Simulation summary

Crystal & Symmetry & experiment & Theory & Remark & Result \\
\hline
orthorhombic Ag1 Al1 Ga2 Y1 & #22 & - & r²SCAN & - & mean density of states in a window of roughly ±0.4 eV centred on E$_{F}$ 0.213 states/eV per atom \\
SrMgPdSn2 & F222 & - & HISS & - & mean density of states in a window of roughly ±0.4 eV centred on E$_{F}$ 0.348 states/eV per atom \\
tetragonal Ag1 Al2 Au1 La8 & #139 & - & vdW-DF-C09 & - & mean density of states in a window of roughly ±0.4 eV centred on E$_{F}$ 1.027 states/eV per atom \\
orthorhombic Fe2 La2 Mn1 Rh1 Si4 & #21 & - & r²SCAN & doubtful: the cell isn't fully relaxed & mean density of states in a window of roughly ±0.4 eV centred on E$_{F}$ 0.764 states/eV per atom; degree of spin polarisation around E$_{F}$ -16.18 %; maximum site-projected spin moment 3.360 Bohr magnetons; ΔE$_{mix}$ vs. I$\bar{4}$m2 LaFeRhSi$_{2}$ and I$\bar{4}$m2 LaFeMnSi$_{2}$ 43.79 meV/atom \\
rhombohedral C1 Si13 & #160 & - & rVV10 & - & mean density of states in a window of roughly ±0.4 eV centred on E$_{F}$ 0.051 states/eV per atom \\
orthorhombic Fe1 O1 & #63 & Fe1 O1 (Fm-3m): ordered moment 4.03 μB (for Fe, for the composition Fe₀.₉₉O, at 8 K, by neutron diffraction, on a powder) & OFR2 & - & mean density of states in a window of roughly ±0.4 eV centred on E$_{F}$ 0.642 states/eV per atom; maximum site-projected spin moment 3.375 Bohr magnetons \\
triclinic Ag3 Cu3 O2 & #1 & - & optB88-vdW & - & mean density of states in a window of roughly ±0.4 eV centred on E$_{F}$ 0.296 states/eV per atom; ΔE$_{mix}$ vs. P$\bar{3}$1m Ag$_{3}$O and P$\bar{3}$1m Cu$_{3}$O 24.27 meV/atom \\
monoclinic Ba1 Cu3 O6 Sr2 & #12 & - & TM & - & mean density of states in a window of roughly ±0.4 eV centred on E$_{F}$ 0.204 states/eV per atom \\